DFT results

| Compound | Space group | System | Theory | Remark | Result | lab value |
|---|---|---|---|---|---|---|
| orthorhombic CoFeIr2 | Pmmn | - | r2SCAN | - | calculated bandgap energy 0.0 eV | - |
| monoclinic AsLa4SnTe2 | P2/m | - | LDA | - | calculated bandgap energy 0.0 eV | - |
| trigonal Ge2NiPdPt2 | P3m1 | P = 3 GPa | PBEsol | - | average volume per atom 14 Å³/atom | - |
| rhombohedral B4CCl6O | R3m | P = 1.5 GPa | r2SCAN+D3(BJ) | - | calculated direct gap Eg,dir 4.464 eV | - |
| tetragonal CS2 | P42/mnm | - | HSE06+D3 | - | calculated direct gap Eg,dir 4.073 eV | - |
| tetragonal ORbS2V2 | P4/mmm | - | r2SCAN | - | density of states within about 0.4 eV of the Fermi energy 0.298 states/eV per atom; Voigt–Reuss–Hill shear modulus 39.53 GPa; Young's modulus (Voigt–Reuss–Hill average) 97.25 GPa; maximum site-projected spin moment 1.722 Bohr magnetons; Voigt-Reuss-Hill Poisson ratio ν_VRH 0.230; polycrystalline longitudinal elastic wave velocity vl 5.356 km/s | - |
| triclinic As3Cd2PSi2 | P1 | - | r2SCAN | - | unit-cell edge length a 5.843 Å; b-axis lattice constant 5.883 Å; lattice parameter c 6.790 Å; density ρ 4.795 g/cm3; mean nearest-neighbor separation 2.378 Å | - |
| GeS3Sn | - | 2D sheet, biaxially strained in plane by +1% | r2SCAN | - | mean nearest-neighbor separation 2.291 Å; vertical height h between the lowest and highest atoms 7.128 Å; shortest S–X distance (X in the first shell) 2.199 Å; longest center-to-vertex distance in the S coordination polyhedron 2.239 Å | - |
| orthorhombic Mo6Nb5Ta | Immm | - | r2SCAN-L | - | density of states within about 0.4 eV of the Fermi energy 0.723 states/eV per atom | - |
| FeSi-type RuSi | - | uniaxial strain ∥ [110]: +2.4%, transverse dimensions constant | EV93 | - | calculated direct gap Eg,dir 0.318 eV | unstrained RuSi (P213): band gap = 0.26 eV (electrical transport) |
| triclinic Cs2PbSe6Sn | P1 | biaxially strained by +1% in the (001) plane | r2SCAN | - | calculated bandgap energy 0.7 eV | - |
| monoclinic Ge5STe4 | C2/m | - | PBEsol | - | average volume per atom 24 Å³/atom | - |
| Hf2N2O | I4/mmm | - | PBEsol | - | density ρ 7.829 g/cm3; mean nearest-neighbor separation 2.012 Å; unit-cell edge length a 3.966 Å; lattice parameter c 10.81 Å; average distance from the Hf site to its 4 nearest neighbors 2.079 Å | - |
| CdZnTe2 | Pna21 | - | mBJ | - | direction-averaged hole mass mh (harmonic mean) 0.376 m_e | - |
| tetragonal CaCuSe4Zn2 | I-42m | under uniaxial strain of -1.2% in the [110] direction | r2SCAN | - | average transverse strain 0.491 % | - |
| Y2CoNi | P4/mmm | - | LDA | - | calculated bandgap energy 0.0 eV | - |
| monoclinic AsBa2Bi2Ca2Cd2P | Cm | - | PBEsol | - | average volume per atom 30 Å³/atom | - |
| tetragonal H4K2Zn | I4/mmm | - | LAK | - | calculated bandgap energy 2.0 eV | - |
| monoclinic AlCdCuSe3 | Cm | - | PBEsol | - | average volume per atom 23 Å³/atom | - |
| tetragonal HfInPd2 | P4/mmm | under uniaxial strain of +0.75% in the [100] direction | r2SCAN+SOC | - | density of states within about 0.2 eV of the Fermi energy 0.462 states/eV per atom; Fermi velocity averaged over the Fermi surface 4.346 10⁵ m/s; E_strained − E_unstrained 0.254 meV/atom; σ_uniaxial (tensile > 0) 0.613 GPa | - |
| orthorhombic Au3CuEu2Ge4 | C222 | - | BEEF-vdW | - | density of states within about 0.2 eV of the Fermi energy 0.818 states/eV per atom; spin polarisation near the Fermi level 64.17 %; maximum site-projected spin moment 6.554 Bohr magnetons | - |
| hexagonal FeP2Ta6 | P-62m | - | MACE-MPA-0 (machine-learned potential) | - | average volume per atom 15 Å³/atom | - |
| CrMoN2 | P4/mmm | at 6 GPa | PBEsol | - | density of states within about 0.2 eV of the Fermi energy 0.725 states/eV per atom; Fermi velocity averaged over the Fermi surface 3.882 10⁵ m/s; spin polarisation near the Fermi level 7.81 %; maximum site-projected spin moment 2.201 Bohr magnetons | - |
| rhombohedral C4Si | R3m | under uniaxial strain of -1.2% in the [0001] direction | GFN1-xTB (tight binding) | - | electron effective mass 0.75 m_e | - |
| hexagonal Cu2InNi2Sb | P-6m2 | - | SOGGA | - | density of states within about 0.2 eV of the Fermi energy 0.244 states/eV per atom | - |
| NiAs-type NbS | - | - | r2SCAN | - | K0 187 GPa | - |
| delafossite CuGaO2 | - | - | PBEsol | doubtful: two programs disagree under PBEsol | direction-averaged hole mass mh (harmonic mean) 1.561 m_e | - |
| Ca2Ni4AgSb3 | P-4m2 | on the lattice of Ca2Pd4AgSb3 | MS1 | doubtful | density of states within about 0.2 eV of the Fermi energy 0.618 states/eV per atom | - |
| tetragonal BMg3N3 | P4/mmm | - | WC | - | Voigt–Reuss–Hill shear modulus 52.92 GPa; Young's modulus (Voigt–Reuss–Hill average) 138.2 GPa; C11 272.8 GPa; C12 26.36 GPa; C13 50.93 GPa; C33 267.6 GPa | - |
| rhombohedral SSb4Se3Te2 | R3m | biaxially strained by -3% in the (0001) plane | HSE06+D3 | - | ε⊥ (normal to the (0001) plane) 2.918 % | - |
| trigonal HfN3NbZr | P3m1 | - | WC | - | density of states within about 0.2 eV of the Fermi energy 0.339 states/eV per atom | - |
| Ta2AgCo3Ni2 | Cmmm | - | PBEsol | - | average volume per atom 13 Å³/atom | - |